Calculated properties

Cr3AgO8 (space group C2/m)
functional: LDA
remark: doubtful: it includes the strain energy of another functional's geometry
enthalpy of formation: -1.81 eV/atom

Cu4PtAl5 (space group P4/mmm)
functional: HSE06
enthalpy of formation: -0.37 eV/atom

Hf2N (space group P42/mnm)
functional: PET-MAD-S 1.6 (machine-learned potential)
enthalpy of formation: -1.37 eV/atom

VFe2Sn3 (space group Cmmm)
functional: PET-OMat-S (machine-learned potential)
enthalpy of formation: 0.02 eV/atom

Pb3Cd2S5 (space group I4/mmm)
functional: GGA-PBEsol
enthalpy of formation: -0.52 eV/atom

Ru3PtAl4 (space group Pmmm)
functional: GGA-PBEsol
enthalpy of formation: -0.80 eV/atom

Y3GaAl3P7 (space group R3m)
functional: HSE06
enthalpy of formation: -0.81 eV/atom

ThTeF2 (space group Pmmn)
functional: HSE06
remark: doubtful: it includes the strain energy of another functional's geometry
enthalpy of formation: -3.19 eV/atom

Al4CN2O (space group I-42m)
functional: mBEEF
enthalpy of formation: -1.54 eV/atom

GeIn2Te4 (space group I-4)
functional: r²SCAN
enthalpy of formation: -0.25 eV/atom

Pb2SiS4 (space group Ama2)
functional: GGA-PBEsol
enthalpy of formation: -0.62 eV/atom

LaCuSeSO8 (space group P3m1)
functional: SCAN
remark: doubtful: it includes the strain energy of another functional's geometry
enthalpy of formation: -1.68 eV/atom

La2Lu2In2O (space group I4/mmm)
functional: HSE06
enthalpy of formation: -1.29 eV/atom

Ru7Ge4 (space group Imm2)
functional: GGA-PBEsol
enthalpy of formation: -0.06 eV/atom

Cd3PbSe2Te2 (space group Fmm2)
functional: WC
remark: doubtful: it includes the strain energy of another functional's geometry
enthalpy of formation: -0.37 eV/atom

Ac2HfN2S2 (space group I4/mmm)
functional: HSE06
enthalpy of formation: -2.10 eV/atom

YPdHg (space group P-62m)
functional: TM
remark: doubtful: it includes the strain energy of another functional's geometry
enthalpy of formation: -0.71 eV/atom

TaRh2 (space group Cmcm)
functional: OFR2
remark: doubtful: it includes the strain energy of another functional's geometry
enthalpy of formation: -0.53 eV/atom

Fe6CoMn2Ni3 (space group P4mm)
functional: GGA-PBEsol
remark: doubtful
enthalpy of formation: -0.01 eV/atom

Ba2P2O7 (space group C2/m)
functional: HSE06
remark: doubtful: it includes the strain energy of another functional's geometry
enthalpy of formation: -2.89 eV/atom

GdPd2Al3 (space group P6/mmm)
functional: GGA-PBEsol
enthalpy of formation: -0.86 eV/atom

GaAl5B2N8 (space group P3m1)
functional: HSE06
enthalpy of formation: -1.12 eV/atom

TlRhSe2 (space group R-3m)
functional: GGA-PBEsol
enthalpy of formation: -0.37 eV/atom

CIN (space group Pmmn)
functional: LDA
enthalpy of formation: 0.46 eV/atom
experimental value: CIN (R3m): formation enthalpy 169 kJ/mol (298 K)

L10 FePt
functional: r2SCAN-L
enthalpy of formation: -0.23 eV/atom
experimental value: formation enthalpy -45.9 kJ/mol (give or take 0.02)

ordered Mn2Pd4Mg0.5Zn0.5Bi (space group C2/m)
functional: GGA-PBEsol
enthalpy of formation: -0.23 eV/atom

ordered MgPt2Al0.5Ga1.5 (space group Fmm2)
functional: LDA
remark: doubtful: it includes the strain energy of another functional's geometry
enthalpy of formation: -0.69 eV/atom

ordered Sn1.5Si0.5C3 (space group R3m)
functional: r2SCAN+rVV10
enthalpy of formation: 1.28 eV/atom

HfVSe2Te2 (space group Cm)
functional: r2SCAN+D3(BJ)
enthalpy of formation: -0.92 eV/atom

NiAl (space group R-3m)
functional: r2SCAN-L
remark: doubtful: it includes the strain energy of another functional's geometry
enthalpy of formation: -0.42 eV/atom
experimental value: NiAl (Pm-3m): formation enthalpy -133 kJ/mol (give or take 0.018, at room temperature, by solution calorimetry)

W2Fe3As (space group P63/mmc)
functional: GGA-PBEsol
enthalpy of formation: -0.09 eV/atom

Ba3GaAlSn2 (space group Imm2)
functional: HSE06
enthalpy of formation: -0.65 eV/atom